With r2SCAN meta-GGA, we obtain for Te_Sn in Sr2SnO4 (strontium tin oxide) [P4_2/ncm] (1 in 4) a calculated largest energy gap near the Fermi level of 1.297 eV and a calculated energy gap between occupied and unoccupied states of 1.243 eV. When undoped Sr2SnO4 (Cmce) is measured, the optical gap is 4.6 eV (roughly, at an unstated temperature, by optical absorption). Calculations on P substituting for O (next to 4 Y) in Y6MoO12 [R-3] (1 in 36) with r2SCAN+D3(BJ)-ATM yield a calculated largest energy gap near the Fermi level of 1.501 eV and a calculated energy gap between occupied and unoccupied states of 0.467 eV. With DD-PBE0, we obtain for Ca_La in Sr2LaTaO6 (strontium lanthanum tantalum oxide) [P2_1/c] (1 in 4) a calculated largest energy gap near the Fermi level of 5.062 eV, a calculated energy gap between occupied and unoccupied states of 0.665 eV, a total spin magnetic moment of the cell of 1 Bohr magnetons and a maximum local spin moment of 0.270 Bohr magnetons. Calculations on AcIrH6 (actinium iridium hydride) [R-3m] with r2SCAN meta-GGA yield a calculated largest energy gap near the Fermi level of 3.472 eV and a calculated energy gap between occupied and unoccupied states of 3.472 eV. Calculations on La_Sc in ScSb3S6 [P2_1/m] (1 in 4) with vdW-DF yield a calculated largest energy gap near the Fermi level of 0.854 eV and a calculated energy gap between occupied and unoccupied states of 0.854 eV. With HSE03, we obtain for neutral Te_i in KCuTe (potassium copper telluride) [P6_3/mmc] (24-atom cell) (remark: doubtful) a calculated largest energy gap near the Fermi level of 0.705 eV. Calculations on MgPbSe2 (magnesium lead selenide) [P-1] with SCAN0 yield a calculated largest energy gap near the Fermi level of 1.963 eV and a calculated energy gap between occupied and unoccupied states of 1.963 eV. With HSE03, we obtain for Hg substituting for Cd in a sheet of CdI2 (1 in 12) a calculated largest energy gap near the Fermi level of 2.603 eV and a calculated energy gap between occupied and unoccupied states of 2.603 eV. With PBEsol0, we obtain for Ga6AlAs5Sb2 [I-4m2] a calculated largest energy gap near the Fermi level of 1.513 eV and a calculated energy gap between occupied and unoccupied states of 1.513 eV. With HSE06 hybrid DFT, we obtain for pyrite-type CdO2 a calculated largest energy gap near the Fermi level of 3.159 eV and a calculated energy gap between occupied and unoccupied states of 3.159 eV. With HISS, we obtain for KFeSSe [P2] a calculated largest energy gap near the Fermi level of 2.513 eV, a calculated energy gap between occupied and unoccupied states of 2.513 eV and a maximum local spin moment of 3.748 Bohr magnetons. Calculations on Ga3Al2PAs4 [Cm] with SCAN yield a calculated largest energy gap near the Fermi level of 1.454 eV and a calculated energy gap between occupied and unoccupied states of 1.454 eV.